First-principles data

At the HSE level, Sr$_2$SnO$_4$ (space group Imma) shows a computed smallest direct gap of 3.53 eV. Measurements on Sr2SnO4 (Cmce) find an optical gap of 4.6 eV (roughly, at an unstated temperature, by optical absorption).

According to r2SCANh, NaInSn$_2$ (space group P2$_1$2$_1$2$_1$) has a ΔE$_f$ of -0.22 eV/atom.

At the r²SCAN level, Zn3MnSe4 (space group P-43m) (remark: without scattering by spins) shows a lattice thermal conductivity along the a axis at 300 K from the Boltzmann transport equation with r2SCAN of 12.67 W/m-K, a b-axis κ$_l$ at T = 300 K obtained by solving the BTE with the r²SCAN functional of 12.67 W/m-K, a κ$_L$ along c at 300 K (r2SCAN-BTE) of 12.67 W/m-K, an average LTC at 300 K excluding isotope scattering, from r2SCAN Boltzmann transport calculations of 13.11 W/m-K and a lattice thermal conductivity along the most conductive direction at 300 K (BTE, r2SCAN) of 12.67 W/m-K.

At the strained cells' stresses (r2SCAN+rVV10) level, Al$_2$SiTe (space group I$\bar{4}$2d) shows a longitudinal elastic modulus (AMSET input) of 103 GPa.

According to r2SCAN+rVV10, the (101) surface of Al$_2$CTe (space group I$\bar{4}$2d) has an E$_{surf}$ of 1.17 J m-2.

At the r²SCAN level, La$_4$Cu$_2$O (space group I4/mmm) shows an intermediate-to-maximum principal plasma frequency ratio of 1, a total solar absorptance of a smooth, flat surface of 44 %, a visible light transmission (VLT) at 10 nm film thickness of 29 %, a localized surface plasmon resonance quality factor −ε$_1$/ε$_2$ at 633 nm of 0.18, a R(633 nm) of 56 % and a polarization-dependent reflectance difference (633 nm) of 7 points.

At the HSE level, Ba$_3$As$_2$P (space group P$\bar{6}$2m) shows a computed energy gap of 0.99 eV.

At the Boltzmann transport at a constant relaxation time (r2SCAN's bands fitted to HSE06's, with spin-orbit coupling) level, TlBiSe$_2$ (space group R$\bar{3}$m) (temperature: 600, bands: hse06) shows a Seebeck coefficient α (no doping, 600 K) of -24 uV/K.

According to r²SCAN, the (10-11) surface of La2Fe2Co15 (space group R-3m) has a WF of 3.32 eV.

According to r2SCAN+rVV10, K4Ti2(O2)2F8·H2O (space group C2/c) has a ΔE$_f$ of -2.69 eV/atom.

At the HSE level, Sc$_2$O$_3$ (space group R$\bar{3}$c) shows a ΔE$_f$ of -3.70 eV/atom. As measured, Sc2O3 (cubic, Ia-3) has a formation enthalpy of -3.957 eV/atom.

At the r²SCAN level, the (100) surface of B1 TaC shows a WF of 3.59 eV. When TaC (Fm-3m) is measured, the work function is 3.93 eV (298 K).

At the r²SCAN level, RbNaCrO$_4$ (space group P31c) shows a ΔE$_f$ of -2.08 eV/atom.

At the G0W0@r2SCAN level, Ga4Sb3P (space group P-43m) (start: r²SCAN) shows a minimum direct gap from r²SCAN-based G₀W₀ of 0.90 eV and an E$_g$,dir − E$_g$ (G0W0 on r2SCAN) of 0.27 eV.

At the r²SCAN level, HgAl$_2$Te$_4$ (space group I$\bar{4}$) shows a lattice thermal conductivity along the most conductive direction at 300 K (BTE, r2SCAN) of 1.87 W/m-K and a r2SCAN gain in phonon thermal conductivity at 300 K with all elements monoisotopic of 0.73 %.

According to r²SCAN, the (101) surface of KN$_5$ (space group Pnma) has an E$_{surf}$ of 0.07 J m-2.

According to HSE, Ho2O2Se (space group P-3m1) (remark: 4f levels left out) has a computed smallest direct gap of 3.25 eV.

At the r²SCAN level, the (01$\bar{1}$) surface of YWN$_2$ (space group P$\bar{1}$) shows an E$_{surf}$ of 1.08 J m-2.

According to r²SCAN, Ru$_5$Si$_3$ (space group Pbam) has a minimum Grüneisen parameter of zone-center modes above 50 cm⁻¹ of -0.62, a Gruneisen parameter of the highest-frequency Gamma-point phonon of 1.54, a pressure derivative of the highest zone-centre vibrational frequency of 2.48 cm⁻¹ per GPa, a highest Γ-point phonon frequency without LO–TO splitting of 421 cm⁻¹, a pressure-induced shift rate of the highest-frequency Raman peak of 1.96 cm⁻¹ per GPa and a bulk modulus under hydrostatic pressure of 261 GPa.

According to GGA-PBEsol, Ti$_2$AlC MAX phase has a net magnetization of 0.00 μB/atom.

According to HSE, MgTa$_2$O$_6$ (space group Pbcn) has a computed energy gap of 5.84 eV. As measured, MgTa2O6 (P42/mnm) has a band gap of 4.28 eV (absorption edge in optical transmission).

According to optB88-vdW, RhSnS (space group P2$_1$/c) has a net magnetization of 0.00 μB/atom.

According to r²SCAN, the (10$\bar{1}$4) surface of Sc$_2$Pd$_3$Ga (space group P$\bar{3}$m1) has an E$_{surf}$ of 1.23 J m-2.

At the r²SCAN level, Ca$_3$Cu$_4$Sn$_4$ (space group Immm) shows a net magnetization of 0.00 μB/atom.